Simulation summary

Calculations on zinc blende GaP [F-43m, cubic] with DFT (PBE) yield an average volume per atom of 21.3 A^3/atom. Experimentally, GaP (F-43m) has a volume of 20.24 Å³/atom (diffraction). With MS2, we obtain for K2TaNbO6 [Fm-3m] an average volume per atom of 12.9 A^3/atom.